First-principles data

With r2SCAN, we obtain for LaPt4CuGa2 (C2/m) a unit-cell parameter a of 7.376 Å, a length of lattice vector b of 4.253 Å, a cell length c of 9.238 Å, a density of 13.35 g/cm^3, an average nearest-neighbor distance of 2.625 Å and a conventional unit cell angle β of 105.5 °.

Calculations on C$_{46}$H$_{54}$Si$_2$ (P-1) with rVV10 yield a unit-cell parameter a of 7.934 Å, a length of lattice vector b of 8.352 Å, a cell length c of 16.11 Å, a density of 1.179 g/cm^3, an average nearest-neighbor distance of 1.155 Å and a min. Si–1NN distance of 1.838 Å. In the lab, C46H54Si2 (P-1) shows a = 8.032, b = 8.431, c = 16.362 Å (single crystal, 123 K, single-crystal X-ray diffraction, on the paper's own axes).

With HSE06, we obtain for Cd2OSe (I-42d) (at 4 GPa) a unit-cell parameter a of 5.563 Å, a cell length c of 10.73 Å, a density of 6.394 g/cm^3, an average nearest-neighbor distance of 2.293 Å, a min. O–1NN distance of 2.187 Å and a d$_{max}$ from O to its first coordination shell of 2.187 Å.

Calculations on AgIn$_3$As$_2$Te$_2$ (P-4m2) with r2SCAN yield a unit-cell parameter a of 4.415 Å, a cell length c of 12.80 Å, a density of 5.707 g/cm^3, an average nearest-neighbor distance of 2.704 Å, a min. Te–1NN distance of 2.772 Å and a d$_{max}$ from Te to its first coordination shell of 2.812 Å.

Calculations on Mo$_5$Al$_2$C$_2$N (R-3m) with r2SCAN yield a unit-cell parameter a of 2.994 Å, a cell length c of 48.94 Å, a density of 7.495 g/cm^3, an average nearest-neighbor distance of 2.248 Å, a min. Mo–1NN distance of 2.083 Å and a d$_{max}$ from Mo to its first coordination shell of 2.178 Å.

With r2SCAN+D3(BJ), we obtain for MoTe2 (P21/m) a unit-cell parameter a of 6.321 Å, a length of lattice vector b of 3.495 Å, a cell length c of 13.99 Å, a density of 7.555 g/cm^3, an average nearest-neighbor distance of 2.733 Å and a conventional unit cell angle β of 92.89 °. In the lab, MoTe2 (P21/m) shows a = 6.328, b = 3.475, c = 13.861 Å (1T' monoclinic, single crystal, synchrotron XRD, on the paper's own axes) and a density of 7.67 g/cm³ (β, monoclinic).

With r2SCAN, we obtain for α-Y2Si2O7 (P-1) a unit-cell parameter a of 6.608 Å, a length of lattice vector b of 6.637 Å, a cell length c of 12.03 Å, a density of 4.371 g/cm^3, an average nearest-neighbor distance of 1.732 Å and a min. Y–1NN distance of 2.188 Å. In the lab, Y2Si2O7 (P-1) shows a = 6.586, b = 6.629, c = 12.027 Å (X-ray powder diffraction, on the paper's own axes) and a density of 4.18 g/cm³ (α, theoretical (X-ray) density).

With rev-vdW-DF2, we obtain for CrSCl (Pmmn) ((001) in-plane biaxial strain of -0.5%) a unit-cell parameter a of 3.410 Å, a length of lattice vector b of 4.705 Å, a cell length c of 7.360 Å, a density of 3.362 g/cm^3, an average nearest-neighbor distance of 2.361 Å and a min. Cl–1NN distance of 2.358 Å.

Calculations on chalcopyrite AgGaTe$_2$ (at 2 gigapascals) with HSE06 yield a unit-cell parameter a of 6.292 Å, a cell length c of 11.97 Å, a density of 6.068 g/cm^3, an average nearest-neighbor distance of 2.647 Å, a min. Ag–1NN distance of 2.754 Å and a d$_{max}$ from Ag to its first coordination shell of 2.754 Å. Measurements on AgGaTe2 (chalcopyrite, I-42d) at ambient pressure find a = 6.32, c = 11.983 Å (301 K, X-ray powder diffraction) and a density of 6.05 g/cm³ (X-ray).

Calculations on NbMnAl (P6$_3$/mmc) (spins antiparallel between neighbouring (0001) planes) with PBEsol yield a unit-cell parameter a of 4.337 Å, a cell length c of 5.265 Å, a density of 6.771 g/cm^3 and an average nearest-neighbor distance of 2.547 Å.

Calculations on Li$_2$BaSiSTeSe$_2$ (Cm) with HSE06 yield a unit-cell parameter a of 8.626 Å, a length of lattice vector b of 9.672 Å, a cell length c of 6.429 Å, a density of 3.966 g/cm^3, an average nearest-neighbor distance of 2.430 Å and a conventional unit cell angle β of 129.1 °.

Calculations on Zr$_2$VMnGe$_2$ (P-4m2) with PBEsol (remark: doubtful) yield a unit-cell parameter a of 3.702 Å, a cell length c of 7.071 Å, a density of 7.429 g/cm^3 and an average nearest-neighbor distance of 2.600 Å.

With r2SCAN, we obtain for VPdPt (Pmmm) a unit-cell parameter a of 2.716 Å, a length of lattice vector b of 3.791 Å, a cell length c of 8.299 Å, a density of 13.70 g/cm^3 and an average nearest-neighbor distance of 2.680 Å.

With HSE06, we obtain for RbKCuP (P21/m) a unit-cell parameter a of 6.122 Å, a length of lattice vector b of 5.908 Å, a cell length c of 6.530 Å, a density of 3.231 g/cm^3, an average nearest-neighbor distance of 2.822 Å and a conventional unit cell angle β of 107.5 °.

With r2SCAN, we obtain for ordered BaSn$_{0.75}$Ge$_{2.25}$ (Cm) a unit-cell parameter a of 11.54 Å, a length of lattice vector b of 11.36 Å, a cell length c of 8.603 Å, a density of 6.071 g/cm^3, an average nearest-neighbor distance of 2.825 Å and a conventional unit cell angle β of 130.8 °.

With r2SCAN, we obtain for Ti$_2$InN MAX phase (-0.8% uniaxial strain parallel to [1-100]) a unit-cell parameter a of 3.055 Å, a cell length c of 14.08 Å, a density of 6.523 g/cm^3, an average nearest-neighbor distance of 2.312 Å, a min. In–1NN distance of 2.974 Å and a d$_{max}$ from In to its first coordination shell of 3.076 Å. Experimentally, unstrained Ti2InN (P63/mmc) has a = 3.074, c = 13.975 Å (powder XRD) and a density of 6.54 g/cm³ (theoretical density from lattice parameters).

Calculations on Ti$_6$CrSb$_2$ (Amm2) (-1% uniaxial strain parallel to [001]) with PBEsol yield a unit-cell parameter a of 3.385 Å, a length of lattice vector b of 12.68 Å, a cell length c of 7.184 Å, a density of 6.275 g/cm^3, an average nearest-neighbor distance of 2.625 Å and a min. Sb–1NN distance of 2.811 Å.

Calculations on Ir$_3$Co (I4/mmm) (+1% uniaxial strain parallel to [001]) with PBEsol yield a unit-cell parameter a of 3.736 Å, a cell length c of 7.592 Å, a density of 19.92 g/cm^3, an average nearest-neighbor distance of 2.642 Å, a min. Co–1NN distance of 2.642 Å and a d$_{max}$ from Co to its first coordination shell of 2.663 Å.

With PBEsol, we obtain for IrNi12Ga3 (P4/mmm) a unit-cell parameter a of 3.555 Å, a cell length c of 14.12 Å, a density of 10.29 g/cm^3 and an average nearest-neighbor distance of 2.492 Å.

With r2SCAN, we obtain for NiGe (P2$_1$3) a unit-cell parameter a of 4.671 Å, a density of 8.560 g/cm^3, an average nearest-neighbor distance of 2.428 Å and a minimum nearest-neighbour distance for Ni of 2.428 Å.

Calculations on CsKCuBrCl$_6$ (I-4m2) with HSE06 (remark: doubtful: the cell may not be fully relaxed) yield a unit-cell parameter a of 7.582 Å, a cell length c of 10.79 Å, a density of 2.828 g/cm^3 and an average nearest-neighbor distance of 2.555 Å.

Calculations on CH$_8$N$_4$O$_4$S (P-1) (at 0.5 gigapascals) with r2SCAN+D3(BJ) yield a unit-cell parameter a of 5.864 Å, a length of lattice vector b of 7.348 Å, a cell length c of 7.573 Å, a density of 1.918 g/cm^3, an average nearest-neighbor distance of 1.172 Å and a min. H–1NN distance of 1.012 Å.

Calculations on Pr$_2$Fe$_2$O$_3$Se$_2$ (I4/mmm) with PBEsol yield a unit-cell parameter a of 3.938 Å, a cell length c of 17.91 Å, a density of 7.170 g/cm^3 and an average nearest-neighbor distance of 2.267 Å. In the lab, it shows a = 4.047 Å (powder X-ray diffraction).

With r2SCAN, we obtain for β-Al2TiO5 (Cmcm) (-1.2% biaxial strain in the (001) plane) a unit-cell parameter a of 3.552 Å, a length of lattice vector b of 9.236 Å, a cell length c of 9.764 Å, a density of 3.770 g/cm^3, an average nearest-neighbor distance of 1.834 Å and a min. O–1NN distance of 1.812 Å. When Al2TiO5 (pseudobrookite, Cmcm) is measured, a = 3.6 Å (Cmcm setting, single-crystal X-ray diffraction, on the paper's own axes). When unstrained Al2TiO5 (orthorhombic, Cmcm) is measured, the density is 3.67 g/cm³ (298 K).